Calculated properties

CdZnO2 (P3m1); HSE03; calculated bandgap 1.2 eV
BiSb3Te6, sheet, +1% biaxial strain in its plane; HSE06; calculated bandgap 1.0 eV
TiNbCl₆ (Fm3̄m), constrained to the ZrNbCl₆ lattice; SCAN; calculated bandgap 0.0 eV
HfZrTi₂O₈ (P4̄m2), (110)-plane biaxial strain: -2.4%; GW (G0W0@PBE); calculated bandgap 3.9 eV
Mg10ZnPb (P-62m), -0.75% biaxial strain in the (0001) plane; PBEsol; calculated bandgap 0.0 eV
Bi₂Sb₂Se₃Te₃ (Cm), uniaxial [010] strain of -3%, laterally clamped; LDA (remark: doubtful: the gap is so narrow that the bands may be crossed or inverted); calculated bandgap 0.0 eV
ScAlO₃ (R3c), uniaxial strain ∥ [0001]: -3.6%; PBEsol; calculated bandgap 4.5 eV
In₃AlN₂As₂ (C2); PBEsol; calculated bandgap 0.0 eV
ilmenite-type ZnSnO3 (R-3); HSE06@PBE; calculated bandgap 3.0 eV; vs measured: band gap = 3.7 eV (powder, optical absorption)
RbO₃Br (R3m); HSE06; calculated bandgap 5.2 eV
LaLuO₃ (P3m1), uniaxial strain ∥ [112̄0]: +0.75%; HSE06@PBE (remark: doubtful: the k-points may have missed a band edge, or a crossing of bands); calculated bandgap 6.0 eV; vs measured: LaLuO3 (Pnma): optical gap = 5.6 eV (at an unstated temperature, on a single crystal)
SnPtS₄ (P3̄m1), (0001)-plane biaxial strain: +1%; PBE+D3(BJ); calculated bandgap 0.5 eV
In₂AlP₂As (P3m1), (0001)-plane biaxial strain: +1.5%; GW (G0W0@PBE); calculated bandgap 1.1 eV
GaAl₂N₃ (P3m1), (0001) in-plane biaxial strain of +1%, no out-of-plane cell relaxation; PBE0@PBE; calculated bandgap 4.8 eV; vs measured: GaAl2N3 (alloy, P63mc): band gap = 4.87 eV (film, optical transmittance and reflectance)
Ge₃Si₃N₈ (Pm), (001) in-plane biaxial strain of +2.25%, no out-of-plane cell relaxation; GLLB-SC; calculated bandgap 4.5 eV
ZnPbS₂ (Pmmn); HSE06@PBE; calculated bandgap 1.0 eV
InBa₂NbO₆ (P4/mmm), under 1.5 GPa; PBE (remark: doubtful: the gap is so narrow that the bands may be crossed or inverted); calculated bandgap 0.1 eV
ReO3-type WO₃, (110) in-plane biaxial strain of +2%, no out-of-plane cell relaxation; PBE0@PBE; calculated bandgap 2.7 eV; vs measured: unstrained WO3 (P21/c): band gap = 2.6 eV
BiTaC2 (P3m1), on the lattice of BiVC2; PBE+D3(BJ); calculated bandgap 0.0 eV
SnSi5C2 (Cm), -3% biaxial strain in the (001) plane; r2SCAN; calculated bandgap 0.0 eV
In₃Ga₄N₂As₅ (R3m); r2SCAN; calculated bandgap 0.0 eV
Ga₄TeSe₂S (P3m1); PBE+D3; calculated bandgap 0.6 eV
β-K₂Hg₃Ge₂S₈, [001]–[010] shear strain: +2.25%; PBE0@PBE; calculated bandgap 3.1 eV; vs measured: unstrained K2Hg3Ge2S8 (C2): band gap = 2.7 eV
WSSe, isolated sheet, both in-plane lattice constants changed by -0.8%; GLLB-SC; calculated bandgap 2.4 eV